According to r2SCAN+D3(BJ), β-HgS (F-43m) has a volume of 25.8 Å³ per atom. Experimentally, it has a volume of 25.05 Å³/atom (diffraction).
At the PBE+D3(BJ) level, the Mg2AuCd (110) surface (Fm-3m) (4.7 Å thick) shows a work function of 3.92 eV.
At the DFT-LDA level, the c-BN (110) surface (7.7 Å thick) shows an electron affinity of 4.61 eV. When BN (cubic, F-43m) is measured, the electron affinity is -0.3 eV.
According to r2SCAN meta-GGA, the TiNbGeSi3 (100) surface (C2) (4.2 Å thick) has a work function of 4.43 eV.
At the DFT-LDA level, the (10-10) surface of HfZr2N3 (P-3m1) (8.3 Å film) shows a work function of 4.01 eV.
According to DFT (PBEsol), the FeCoB (110) surface (Fmmm) (5.3 Å thick) has a mean distance to the nearest neighbour of 2.029 Å, a distance between the film's outermost nuclei of 4.630 Å and a shortest distance between two atoms of 1.964 Å.
At the DFT (PBE) level, a neutral N vacancy in willemite-II Si3N4 (I-43d) (28-atom cell, Si-rich) shows a formation energy of 3.42 eV.
At the DFT (PBE) level, LuFe2 (Fd-3m) shows a density of states within about 0.4 eV of the Fermi level of 0.856 states/eV per atom, a spin polarisation near the Fermi level of -4.28 % and a largest spin moment on one atom of 1.822 μB. As measured, it has an ordered moment of 1.7 μB (C15 cubic Laves, for Fe, neutron diffraction).
At the rev-vdW-DF2 level, HfSeS (Cm) shows a formation energy of -1.61 eV per atom.
At the HSE06@PBE level, In2Al2GaAs5 (C2) shows a computed band gap of 1.43 eV.
At the DFT (PBEsol) level, the ordered Sc0.6In0.4N (100) surface (C2/m) (18.6 Å thick) shows a mean distance to the nearest neighbour of 2.158 Å, a distance between the film's outermost nuclei of 17.48 Å and a shortest distance between two atoms of 2.009 Å.
At the r2SCAN meta-GGA level, Ge substituting for Si in orthorhombic TiNiSi (Pnma) (1 in 8) shows a density of states within about 0.4 eV of the Fermi level of 0.466 states/eV per atom.
At the r2SCAN+SOC level, the YAl2Si2 (11-20) surface (P-3m1) (6.3 Å thick) shows a density of states at the Fermi level of 0.305 states/eV per atom.
At the DFT (PBEsol) level, Ta2S5 (Pmmn) shows a formation energy of -0.68 eV per atom.
According to PBE+D4, ordered Al0.5Ga0.5Cl3 (C2) has a hole mass (harmonic mean over directions) of 1.676 m_e.
At the DFT-LDA level, a neutral missing niobium atom in ScNbInC (P63mc) (32 atoms per supercell, pure elements as reference) (remark: doubtful: it includes the strain energy of another functional's geometry) shows a formation energy of 5.20 eV.
At the SCAN level, Au4As5P (Cm) (remark: doubtful: it includes the strain energy of another functional's geometry) shows an energy of mixing from Au2P3 and Au2As3 in the C2/m structure of 34.24 meV/atom.
At the DFT (PBE) level, TiVCo2Si2 (P21/m) shows a volume of 12.6 Å³ per atom.
According to DFT-LDA, ordered In0.375Al0.5Ga0.125As (Amm2) has an electron effective mass of 0.06 electron masses.
According to MACE-MPA-0 (machine-learned potential), Ga4CO4 (Cmc21) has a bulk modulus of 77 GPa.
According to AM05, CsRbH4P2O8 (Pm) has an electron effective mass of 0.48 electron masses.
At the DFT (PBE) level, the (110) surface of orthorhombic tridymite (SiO2) (C2221) (4.3 Å film) shows an electron affinity of 2.91 eV. Experiment gives SiO2 (amorphous) an electron affinity of 0.9 eV (298 K).
According to DFT (PBE), NbCoPb (F-43m) (remark: doubtful) has a hole mass (harmonic mean over directions) of 1.358 m_e.
According to DFT-LDA, a neutral Se vacancy in W2SeTe3 (P3m1) (24-atom cell, from the pure elements) (remark: doubtful: it includes the strain energy of another functional's geometry) has a formation energy of 3.89 eV.